Formula; Space group; Case; Method; Result; experimental value
WCrO6 (tungsten chromium oxide); -; two-dimensional structure; DFT-PBE; "a 3.585 Å; lattice constant b 3.901 Å; average nearest-neighbor distance ⟨dNN⟩ 1.725 Å; vertical distance between the top and bottom atoms 6.215 Å; minimum distance from Cr to its nearest neighbors 1.575 Å; largest Cr–ligand distance in the first coordination shell 1.603 Å"; -
rhombohedral LaFeO3 (lanthanum iron oxide); R-3c; at 8 gigapascals; SevenNet-l3i5 (machine-learned potential); average volume per atom 12 Å³/atom; LaFeO3 (Pnma) at ambient pressure: volume = 12.14 Å³/atom (275 K, diffraction)
orthorhombic HfNiSb (hafnium nickel antimonide); Pnma; -; DFT-PBE; "a 6.662 Å; lattice constant b 4.144 Å; c 7.676 Å"; -
orthorhombic HfVSiGe; Pmm2; -; revPBE; DOS near EF (about ±0.2 eV) 0.676 states/eV per atom; -
hexagonal YAlO3; P63/mmc; -; SevenNet-0 (machine-learned potential); formation energy per atom -3.3 eV/atom; YAlO3 (perovskite, Pnma): formation enthalpy = -1813.4 kJ/mol (298 K)
B20 CoSi; P213; on the lattice of CoGe; PW91; calculated bandgap energy 0.0 eV; -
hexagonal Ta2V3Si (tantalum vanadium silicide); P63/mmc; (0001) biaxial strain, ε = +3%; SevenNet-0 (machine-learned potential); average volume per atom 15 Å³/atom; -
monoclinic SiGe5Sb8; Pm; -; DFT (LDA); formation energy per atom 0.3 eV/atom; -